DFT results

[PET-OMat-S (machine-learned potential)] In2Ga3As5 (space group Imm2): K0 = 54 GPa
[MACE-MPA-0 (machine-learned potential)] Sc2HfCu (space group P4/mmm): K0 = 76 GPa
[DFT-PBEsol] Ta3W5 (space group Pmm2): K0 = 274 GPa
[WC] LiCu3TiSe4 (space group P-43m): K0 = 52 GPa
[MACE-MPA-0 (machine-learned potential)] ZrIrPtNi (space group Pmmm): K0 = 225 GPa
[DFT (LDA)] Y2SiSe (space group P4/mmm): K0 = 86 GPa
[MACE-MPA-0 (machine-learned potential)] BaCu4P2 (space group R-3m): K0 = 83 GPa
[HSEsol] Ti2ZrVGe2 (space group P-4m2): K0 = 145 GPa
[rev-vdW-DF2] SnPtS2Se2 (space group P-3m1): K0 = 42 GPa
[DFT-PBEsol] K2NaIrH6 (space group Fm-3m): K0 = 32 GPa
[DFT-PBEsol] RbIrS2 (space group R-3m): K0 = 78 GPa
[MACE-MPA-0 (machine-learned potential)] SrAg2Se2 (space group P-3m1): K0 = 47 GPa
[DFT (r2SCAN)] cadmium tin diarsenide (space group P-4m2): K0 = 56 GPa
[DFT-PBEsol] RbNa2As (space group R-3m): K0 = 13 GPa
[rVV10] BiSbSe2Te (space group P2_1/m): K0 = 35 GPa [expt.: BiSbSe2Te (alloy, R-3m): bulk modulus 46.5 GPa (high-pressure X-ray diffraction)]
[DFT-PBEsol] Cs3TeO4Cl (space group P-43m): K0 = 18 GPa
[DFT (LDA)] PbTi2SnO6 (space group Amm2) (remark: doubtful: it relaxed to a cell whose proportions differ from the given one's by over 8%): K0 = 87 GPa
[SevenNet-0 (machine-learned potential)] Y4InZn (space group P4/mmm): K0 = 55 GPa
[SevenNet-0 (machine-learned potential)] AgCu4In (space group F-43m): K0 = 117 GPa
[MACE-MPA-0 (machine-learned potential)] HfZr2O6 (space group Cm): K0 = 140 GPa
[SevenNet-l3i5 (machine-learned potential)] CaYSe2 (space group R-3m): K0 = 56 GPa
[PET-MAD-S 1.6 (machine-learned potential)] Ti7Ir (space group Pm-3) (remark: doubtful: the cell is unstable against strain in DFT): K0 = 125 GPa
[DFT-PBEsol] Na2AgTlCl6 (space group R3): K0 = 30 GPa
[DFT (r2SCAN)] TiPdPb (space group F-43m): K0 = 119 GPa